DFT results

tetragonal silver iodide [P4/nmm]
functional: GW (G0W0@PBE)
calculated band gap: 2.13 eV
experiment: AgI (cubic): band gap = 2.8 eV

GaAlAsSb [Pmm2], on the lattice of GaAlPSb
functional: HSE06
calculated band gap: 0.99 eV

CaPbHf2O6 [P4/mmm]
functional: HSE06
calculated band gap: 4.44 eV

Li2Sr6SbAsO12 [R-3], biaxially strained by +1.6% in the (11-20) plane
functional: RPBE+D3
calculated band gap: 3.23 eV

ordered In0.5Ga1.5BSb3 [P3m1]
functional: PBEsol
calculated band gap: 0.00 eV

SiPb [Pm-3m]
functional: PW91
calculated band gap: 0.00 eV

MoSn4S10 [P-3m1], at 4 GPa
functional: rVV10
calculated band gap: 0.00 eV

Ta2S5 [I4/mmm], at a pressure of 3 GPa
functional: PBEsol
calculated band gap: 0.00 eV

cubic perovskite AgMgF3
functional: WC
calculated band gap: 1.90 eV

ordered In0.5Ga0.5P0.5As0.5 [Pmm2]
functional: HSE06
calculated band gap: 0.86 eV

Ca6Sb3Br2Cl [P31m]
functional: PBEsol
calculated band gap: 1.42 eV

Si5GeN8 [Pm], +3% biaxial strain in the (001) plane
functional: LDA
calculated band gap: 3.33 eV

WVGe2Si2 [P4mm]
functional: LDA
calculated band gap: 0.00 eV

ReWS3Te [P3m1]
functional: LDA
calculated band gap: 0.00 eV

rocksalt lead telluride
functional: GW (G0W0@PBE)
calculated band gap: 0.88 eV
experiment: band gap = 0.32 eV (298 K)

HfTi3O8 [C222]
functional: GLLB-SC
calculated band gap: 4.49 eV

ordered Sn0.5Ge0.5Se0.5Te0.5 [Pmm2]
functional: HSE06
remark: doubtful: the step to a band edge, which was taken from another method's bands, may not hold here
calculated band gap: 0.00 eV

CoNi3 [Cmmm], biaxially strained by -1% in the (001) plane
functional: PBEsol
calculated band gap: 0.00 eV

ordered AlP0.5As0.5 [P3m1]
functional: HSE06
calculated band gap: 2.42 eV

Bi2Se [P-3m1], +1% biaxial strain in the (0001) plane, other dimensions held
functional: rVV10
calculated band gap: 0.00 eV

ordered LiTa0.5Nb0.5O3 [C2/c]
functional: HSEsol
calculated band gap: 5.26 eV

ordered In0.5Ga0.5P [P3m1], biaxially strained by -2.4% in the (0001) plane
functional: HSE06@PBE
calculated band gap: 1.57 eV
experiment: unstrained In0.5Ga0.5P (alloy, F-43m): band gap = 1.9 eV (295 K)

PbGePBr [Pmn2_1]
functional: GW (G0W0@PBE)
calculated band gap: 0.61 eV

ordered Hf0.25Zr0.75S2 [P-4m2]
functional: PBE
calculated band gap: 0.86 eV